{"formula": "PtFe₃", "sg": "Pm-3n", "case": "(3 1 0) slab", "xc": "r2SCAN meta-GGA", "work function φ [eV]": 4.29}
{"formula": "KCuSe", "sg": "P63/mmc", "case": "anion: Se", "xc": "HSE06 hybrid DFT", "hydrolysis reaction energy ΔE for H₂Se generation [eV per H₂O]": 0.84}
{"formula": "CuBaP", "sg": "P6₃/mmc", "xc": "r2SCAN+rVV10", "volumetric mass density [g/cm3]": 5.58, "E_compound − E_competing phases [meV/atom]": -56, "cohesive energy E_c [eV/atom]": 4.20, "density of states at the Fermi level [per eV per atom]": 0.11}
{"formula": "TcCuO₄", "sg": "Pna2₁", "case": "(0 1 0) slab", "xc": "r2SCAN+U+rVV10", "remark": "perhaps lowered by a distortion", "surface energy γ [J/m²]": 0.37}
{"formula": "WAs₂Te₂", "sg": "P3m1", "case": "H interstitial", "xc": "r2SCAN+rVV10, against HSE06's band edges", "position of the defect's donor level below E_CBM [eV]": 0.29, "acceptor ionization energy ΔE_A from the valence band edge [eV]": 0.82, "deepest defect level measured from the nearest band edge [eV]": 0.29, "ΔE_form(H_i, q = +1) at the VBM [eV]": 0.76}
{"formula": "ReCoN₂", "sg": "P-6m2", "xc": "r2SCAN meta-GGA", "E_f [eV/atom]": -0.04}
{"formula": "Bi₃Sb₃F₂₂", "sg": "P1", "xc": "HSE06 hybrid DFT", "calculated min. direct gap [eV]": 5.51, "calculated band gap including spin-orbit coupling [eV]": 4.98, "E_compound − E_competing phases [meV/atom]": -8}
{"formula": "Ta₂CaO₆", "sg": "Pbcn", "xc": "r2SCAN meta-GGA", "static dielectric constant κ": 16.0, "observed": "Ta2CaO6 (phase not stated): static permittivity = 21.2 (microwave dielectric ceramic)"}
{"formula": "Ba5Al4Ge2O7", "sg": "P-31c", "xc": "HSE06 hybrid DFT", "calculated min. direct gap [eV]": 0.98, "calculated band gap including spin-orbit coupling [eV]": 0.79}
{"formula": "Ag2HgSnTeSe3", "sg": "Cm", "xc": "r2SCAN+rVV10", "E_f [eV/atom]": -0.23}
{"formula": "OsSc₂Si₂", "sg": "P4/mbm", "xc": "r2SCAN meta-GGA", "mean atomic volume [Å^3/atom]": 16.4}
{"formula": "AlZnMgCuS₄", "sg": "I-4", "xc": "r2SCAN meta-GGA", "volumetric mass density [g/cm3]": 3.25, "E_compound − E_competing phases [meV/atom]": 17, "cohesive energy E_c [eV/atom]": 3.94}
{"formula": "ZrScAsP", "sg": "P4/nmm", "xc": "r2SCAN+rVV10", "magnetization M [μ_B/atom]": 0.00}
{"formula": "Sn", "sg": "Cmcm", "xc": "r2SCAN+rVV10", "mean atomic volume [Å^3/atom]": 37.5, "observed": "Sn (I41/amd): volume = 27.05 Å³/atom (diffraction)"}
{"formula": "Zn₃GeAs₂S₂", "sg": "P-4m2", "case": "(0 0 1) slab", "xc": "r2SCAN meta-GGA", "surface energy γ [J/m²]": 0.68}
{"formula": "Zr₄BiTe₃", "sg": "Pmmn", "xc": "r2SCAN+rVV10", "mean atomic volume [Å^3/atom]": 25.7}